titanium oxide (TiO2) in Pna21; DFT (LDA); calculated bandgap 3.3 eV; vs experiment: TiO2 (phase not stated): band gap 3.2 eV
tantalum niobium titanium nitride (TaNb3TiN5) in P3m1; PET-OMat-S (machine-learned potential); B0 305 GPa
Ca-Mg-Al compound CaMgAl4 in F-43m; AM05; electronic density of states near the Fermi level (within about 0.2 eV) 0.441 states/eV per atom
lanthanum oxide (La2O3) in R-3c; DFT (PBEsol) (remark: without LO-TO splitting); highest-frequency Γ mode without LO–TO splitting 509 cm⁻¹; vs experiment: La2O3 (P-3m1): highest zone-centre phonon 408 cm⁻¹ (single crystal, Raman spectroscopy)
Rb2MgCl4 in I4/mmm; DFT (PBEsol); highest Γ-point phonon frequency of the simulation cell 283.0 cm⁻¹
Zr-Ni-Ag compound ZrNi4Ag in F-43m; DFT (r2SCAN); atomic volume 13 Å³ per atom
CoNiGeSi3 in R3m, -0.8% uniaxial strain along [0001]; SevenNet-l3i5 (machine-learned potential); lowest ω_opt(Γ) (< 0 if imaginary) 80.20 cm⁻¹
copper zinc chloride (Cu2ZnCl4) in I-42m; DFT (r2SCAN); B0 26 GPa
L12 VIr3, under uniaxial strain of -1.5% in the [001] direction; DFT (PBEsol) (remark: without LO-TO splitting); highest-frequency Γ mode without LO–TO splitting 194 cm⁻¹
ZnAlBS4 in I-4; B1WC; atomic volume 18 Å³ per atom
Nb-W-Al compound Nb2WAl in P4/mmm; SCAN; electronic density of states near the Fermi level (within about 0.4 eV) 0.677 states/eV per atom
AlB2-type ZrB2, shear strain of +6.75% between the [11-20] and [1-100] directions; hybrid DFT (HSE06); calculated bandgap 0.0 eV